| Crystal | Symmetry | System | Method | Remark | Calculated band-gap energy [eV] | experimental value |
|---|---|---|---|---|---|---|
| PbSiO3 | Pm-3m | -3% biaxial strain in the (001) plane | mBJ | - | 2.21 | - |
| SiC | Imm2 | (010) biaxial strain, ε = +0.75% | hybrid DFT (HSE06) | - | 1.19 | unstrained SiC (4H, P63mc): band gap = 3.26 eV (300 K) |
| LaAl2Ge2 | P-3m1 | - | r2SCAN+rVV10 | - | 0.00 | band gap = 0 eV (a metal, no gap) |
| Cd3Hg2Se3Te2 | Cm | - | N12 | - | 0.00 | - |
| CsKS | R-3m | - | DSH | - | 4.41 | - |
| Sr2AgCuS4 | C2/m | - | r2SCAN0+SOC | - | 1.66 | - |
| SnPbSi2O8 | C2/m | - | r2SCAN50 | - | 6.25 | - |
| In3Ga2Al2Sb7 | R3m | - | hybrid DFT (HSE06) | - | 0.56 | - |
| CsTaAs2 | I-42d | - | DFT-PBEsol | doubtful: the gap is so narrow that the bands may be crossed or inverted | 0.11 | - |
| B2CSe | I-42d | - | hybrid DFT (HSE06) | - | 1.59 | - |
| Ni4InGe3 | Im-3m | - | r2SCAN+rVV10 | - | 0.00 | - |
| RuPt3 | I4/mmm | - | DFT (LDA) | - | 0.00 | - |